Computed values

compound	space group	system	method	hole conductivity effective mass (directional harmonic mean) [m₀]	lab value
SnSeO	P3_1	-	DFT-LDA	1.263	-
3R-molybdenum diselenide	-	uniaxially strained by +1% along [0001]	DFT-LDA	1.054	MoSe2 (P63/mmc): hole mass = 0.6 m_e (monolayer, 80 K, micro-ARPES)